Calculated properties

DFT-PBE run on ordered Zr₀.₂₅Ti₀.₇₅O₂ [P2/m], -1.5% biaxial strain in the (100) plane finished: calculated smallest direct gap = 2.058 eV
PBE0@PBE run on ordered In₀.₅Ga₀.₅Se, nanosheet finished: calculated smallest direct gap = 3.050 eV
SevenNet-l3i5 (machine-learned potential) run on 2H-GaSb, +1.2% uniaxial strain along [11-20] finished: volume = 30 Å³ per atom
PBE+D3(BJ) run on ordered Sn₀.₅Si₀.₅O₂ [Pmmm] finished: calculated smallest direct gap = 1.846 eV
revTPSS run on Ti3VGe4Si4 [Imm2], on the lattice of VMo3Ge4Si4 finished: density of states within about 0.4 eV of the Fermi level = 0.635 states/eV per atom
r2SCAN+D3(BJ) run on WHfS₃Te [P3m1], at 2 GPa finished: volume = 21 Å³ per atom
DFT (LDA) run on BN [P-6m2] finished: elastic constant C33 = 36.34 GPa, elastic constant C44 = 7.23 GPa, Poisson's ratio (Hill average) = 0.224 [measured: BN (cubic, F-43m): Poisson's ratio 0.12]
DFT-PBEsol run on ordered GaAs₀.₆Sb₀.₄ [Cm], -3.6% biaxial strain in the (001) plane, other dimensions held (remark: doubtful) finished: mean electron mass = 0.04 electron masses
DFT (LDA) run on La₂ScNbO₇ [Ama2] finished: energy of formation = -3.7 eV per atom
GFN1-xTB (tight binding) run on zinc-blende AlAs finished: volume = 22 Å³ per atom [measured: volume 22.67 Å³/atom (diffraction)]
AM05 run on InGa₄AsSb₄ [R3m] finished: energy of formation = -0.1 eV per atom
PET-MAD-S 1.6 (machine-learned potential) run on InAlAsSb [R3m] finished: energy of formation = -0.3 eV per atom
DFT (LDA) run on Mo3ReS8 [Imm2], +2% biaxial strain in the (001) plane finished: energy relative to the unstrained cell = 5.764 meV/atom, mean in-plane stress, positive in tension = 2.486 GPa
DFT-HSE06 run on Ga2PAs [P3m1] finished: calculated band gap = 1.6 eV [measured: Ga2PAs (alloy, F-43m): band gap 2.0 eV (300 K)]
DFT-PBEsol run on Ni [Fm-3m] finished: net moment = 0.7 μB per atom [measured: saturation moment per atom 0.606 μB (extrapolated to 0 K)]
optB88-vdW run on ordered Ge₀.₂₅Si₀.₇₅O₂ [P2/m] finished: calculated smallest direct gap = 3.463 eV